AuCa24Hf3O32 in P4/mmm, tetragonal | r2SCAN | ΔEf -3.16 eV/atom
perovskite CrInO3 | r2SCAN | ΔEf -2.11 eV/atom
PrIr2Zn9 in I41/amd | r2SCAN | ΔEf -0.34 eV/atom
hafnon (HfO4Si) | HSE06 | ΔEf -3.31 eV/atom [measured: formation enthalpy = -2050 kJ/mol (powder, 298 K, drop solution calorimetry)]
thortveitite (O7Sc2Si2) in C2/m, monoclinic | r²SCAN+rVV10 | ΔEf -3.49 eV/atom
CaHg16Cd15O32 in C2/m | r²SCANh | ΔEf -0.90 eV/atom
GaGeLi4 in Amm2, orthorhombic | r2SCAN | ΔEf -0.36 eV/atom
Pd4Pt3 in C2/m, monoclinic | r2SCAN | ΔEf 0.04 eV/atom